Crystal, Space group, System, Method, Remark, Result, observed
Mg3Hf2TiIr3Al3, Imm2, -, r²SCAN, without LO-TO splitting, maximum zone-center phonon frequency (no LO-TO splitting) 390 cm^-1, -
antiperovskite Sr3NSb, Pm-3m, -, AM05, -, calculated band gap 0.17 eV, "band gap = 1.15 eV (powder, diffuse reflectance)"
CuAu-ordered CuInS2, P-4m2, "+3% biaxial strain in the (110) plane, other dimensions held", GGA-PBEsol, -, strain-induced change in total energy 17.55 meV per atom; average in-plane stress (σ_xx + σ_yy)/2 (tensile > 0) 4.229 GPa, -
CaBiS2Cl, No. 12, -, GGA-PBEsol, -, calculated smallest direct gap 2.263 eV, -
BaSnBiTaO6, No. 8, -, r²SCAN, -, enthalpy of formation -2.32 eV atom⁻¹, -
PF3, No. 40, pressurized to 0.5 GPa, DD-RSH-CAM, -, calculated smallest direct gap 11.04 eV, -
ordered In0.75Ga0.25Sb, No. 121, -, TM, -, calculated band gap 0.00 eV, -
Cu3Ga2Al, No. 123, in the Ni3Ga2Al lattice, GGA-PBEsol, -, DOS within ~0.2 eV of E_F 0.320 states/eV per atom; unscreened plasma energy averaged over polarisation directions 7.744 eV; in-plane Drude plasma frequency 7.873 eV; Drude plasma frequency for light polarized along c 7.478 eV; direction-averaged ρλ 7.748 10⁻¹⁶ Ω m²; basal-plane ρλ 7.628 10⁻¹⁶ Ω m², -
Al5N2P2As, Imm2, -, MACE-MPA-0 (machine-learned potential), doubtful: it relaxed to a cell whose proportions differ from the given one's by over 8%, lowest q = 0 optical phonon frequency ν_opt (minus sign if imaginary) 83.75 cm^-1, -
Ga6BAs7, No. 160, -, revPBE0, -, calculated band gap 1.24 eV, -
Cs4RbCuO2Te, No. 123, sheared by +2.25% between the [110] and [001] axes, HISS, -, lowest q = 0 optical phonon frequency ν_opt (minus sign if imaginary) 31.35 cm^-1, -
TiPt2Se4Te2, No. 164, +1% axial strain in the [11-20] direction, rVV10, -, DOS within ~0.2 eV of E_F 0.405 states/eV per atom; spin polarization near the Fermi level 52.76 %; maximum local spin moment 0.319 Bohr magnetons; strain-induced change in total energy 0.685 meV per atom; uniaxial tensile stress (negative in compression) 0.894 GPa, -